Calculated properties

WMoS$_4$ (P-3m1) | rev-vdW-DF2 | calculated smallest valence-to-conduction band gap at the same k-point 1.489 eV [measured: Mo0.5W0.5S2 (alloy, 2H, P63/mmc): smallest direct gap = 1.94 eV (80 K, reflectance spectroscopy)]
MgCd$_2$ZnTe$_4$ (Cm) | r²SCAN | average of the 4 shortest interatomic distances from the Te site 2.783 Å
Nb$_2$TiO$_6$ (P-3m1) | SevenNet-0 (machine-learned potential) | elastic tensor component C$_{44}$ 103.3 GPa | Poisson's ratio (Voigt–Reuss–Hill average) 0.346 | longitudinal sound velocity v$_l$ (polycrystalline) 7.018 km/s | transverse wave speed c$_T$ in a polycrystalline solid 3.407 km/s | θ$_D$^el 525.9 K
InTaO4 (P-4m2), at 2 GPa | MACE-MPA-0 (machine-learned potential) | atomic volume 11.4 Å^3/atom [measured: InTaO4 (P2/c) at ambient pressure: volume = 11.98 Å³/atom (diffraction)]
Rb$_2$O$_6$BrCl (Cm) | GGA-PBEsol | average of the 19 shortest interatomic distances from the Rb site 3.412 Å
GeSSe, sheet | HSE06@PBE | calculated band gap 0.69 eV
SrAl2HfO6 (R32), at 3 GPa | GGA-PBE | atomic volume 10.4 Å^3/atom
GdRh$_3$Hg$_3$Ge$_4$ (P-6m2) | PBE+U | maximum spin magnetic moment on a single atom 6.930 μ_B
LaYNb$_2$O$_8$ (P2), +1.5% biaxial strain in the (100) plane | PET-OMat-S (machine-learned potential) | strain energy E$_s$ 4.063 meV atom⁻¹ | average in-plane normal stress (+ tensile, − compressive) 3.197 GPa
In$_2$GaAlO$_6$ (Cm), +2.25% shear strain between [100] and [010] | GGA-PBEsol | electron effective mass 0.21 m0
Co$_2$NiCu (Imm2) | MACE-MPA-0 (machine-learned potential) (remark: without LO-TO splitting) | highest phonon wavenumber at q = 0 (without LO–TO splitting) 272 cm^-1
SnO (Fm-3m) | PBEsol+U | elastic tensor component C$_{44}$ 39.30 GPa | Poisson's ratio (Voigt–Reuss–Hill average) 0.371 | longitudinal sound velocity v$_l$ (polycrystalline) 4.619 km/s | transverse wave speed c$_T$ in a polycrystalline solid 2.094 km/s | θ$_D$^el 277.5 K [measured: SnO (P4/nmm): Debye temperature = 245 K]